Computed values

* ScHf3C2S2 in P3m1: r2SCAN formation energy -1.56 eV per atom
* Mn2GeCl6 in C2/m, monoclinic, with the lattice vectors of Mn2GeBr6: HISS hole mass (harmonic mean over directions) 2.380 m_e, largest spin moment on one atom 4.674 μB
* Al4CN2O in I-42m, tetragonal: MS2 formation energy -1.37 eV per atom
* caesium hexafluoroiridate(IV) (Cs2IrF6) in Fm-3m, cubic, ε_biax = +3% in the (111) plane, all other strains zero: r2SCAN magnetic moment 0.11 μB per atom
* PbMg2SeTe2 in Cm, on the lattice of PbCd2SeTe2: OFR2 hole mass (harmonic mean over directions) 0.793 m_e
* Ni4GaSn2Sb in I4/mmm: r2SCAN volume 16.9 Å³ per atom
* Al2InC in P6_3/mmc, hexagonal: vdW-DF-C09 volume 15.0 Å³ per atom
* GdNbO4 in C2/c, +2% uniaxial strain along [010]: PBEsol lattice constant a 7.029 Å, lattice constant b 11.25 Å, lattice constant c 5.061 Å, density 6.918 g/cm³, mean distance to the nearest neighbour 1.955 Å, shortest distance from Gd to its first shell of neighbours 2.318 Å; vs experimental value: GdNbO4 (C2/c): b = 11.09 Å (diffraction, on the paper's own axes)
* Mg2BaSi2O7 in C2/c, monoclinic, under biaxial strain of +1.5% in the (001) plane: PBEsol energy relative to the unstrained cell 1.420 meV/atom, mean in-plane stress, positive in tension 1.115 GPa
* CaPb4Te5 in R-3m, rhombohedral: SevenNet-l3i5 (machine-learned potential) elastic constant C44 30.46 GPa, Poisson's ratio (Hill average) 0.265, longitudinal speed of sound in a polycrystal 2.971 km/s, transverse speed of sound in a polycrystal 1.680 km/s, elastic Debye temperature 169.8 K
* Ag4Cu4Ru in I4/mmm, tetragonal: PBEsol bulk modulus 151 GPa
* PdO2F2 in P-1, triclinic: B3PW91 computed smallest direct gap 2.505 eV
* Sn6CoLa in P4/mmm, tetragonal, pressure: 1.5 GPa: r2SCAN volume 25.7 Å³ per atom
* Si4Se5S in C2/m: SevenNet-0 (machine-learned potential) formation energy -0.17 eV per atom
* SnHf2SiO8 in Imm2, orthorhombic: PBEsol formation energy -2.76 eV per atom
* ZnRu3Hf4 in P4/mmm, tetragonal, with the lattice vectors of Hf4Fe3Zn: LDA density of states within about 0.2 eV of the Fermi level 0.267 states/eV per atom
* V2Zr in P6/mmm, hexagonal: HSE12s density of states within about 0.2 eV of the Fermi level 1.039 states/eV per atom
* MnCrV4 in P4/mmm, tetragonal, ε_biax = +2.4% in the (100) plane, all other strains zero: LDA computed band gap 0.00 eV
* Hg2Au2La in I4/mmm, tetragonal: AM05 volume 22.3 Å³ per atom
* Cr7Ge in Pm-3, cubic, under biaxial strain of +2% in the (111) plane: HSE06 volume 11.6 Å³ per atom
* La3O in P6_322, hexagonal: r2SCAN bulk modulus 47 GPa
* Al8Cu4Rh3Co in Imm2, orthorhombic, under biaxial strain of +1.5% in the (001) plane: AM05 computed band gap 0.00 eV
* Ni2Ru2Co in I4mm, tetragonal: r2SCAN (remark: doubtful: it includes the strain energy of another functional's geometry) formation energy 0.19 eV per atom
* AgScGe2 in P4/nmm, tetragonal: PET-MAD-S 1.6 (machine-learned potential) elastic constant C44 48.19 GPa, Poisson's ratio (Hill average) 0.288, longitudinal speed of sound in a polycrystal 4.641 km/s, transverse speed of sound in a polycrystal 2.533 km/s, elastic Debye temperature 320.5 K
* Ba2ScO4 in I4/mmm: SevenNet-l3i5 (machine-learned potential) (remark: without LO-TO splitting) highest zone-center phonon 446 cm⁻¹
* Ni3Co3Fe in P6_3/m, hexagonal: MACE-MPA-0 (machine-learned potential) shear modulus (Hill average) 91.98 GPa, Young's modulus (Hill average) 239.0 GPa, elastic constant C11 332.2 GPa, elastic constant C12 144.0 GPa, elastic constant C13 111.4 GPa, elastic constant C33 387.7 GPa
* Mn2SeTe in P3m1: HSE06 (remark: not the ground state) magnetic moment 2.50 μB per atom
* CoRuV6 in Pm-3, cubic, -1% [001] uniaxial strain: PET-OMat-S (machine-learned potential) volume 13.0 Å³ per atom
* Hg3Lu2Y in P4/mmm, tetragonal: LAK (remark: doubtful: it includes the strain energy of another functional's geometry) formation energy -0.19 eV per atom
* Cd2PtPd2O8 in C2/m, monoclinic, with the lattice vectors of Pd2PtZn2O8: PBEsol median energy of the optical transitions 4.052 eV
* Pt4Co in I4/mmm, tetragonal, AFM, alternating (110) planes: r2SCAN (remark: doubtful: it includes the strain energy of another functional's geometry) energy relative to the ferromagnetic start 190.4 meV per Co atom
* MoWNbSe6 in Cm, monoclinic, under biaxial strain of -3% in the (010) plane: HSE06+D3(BJ) computed band gap 0.00 eV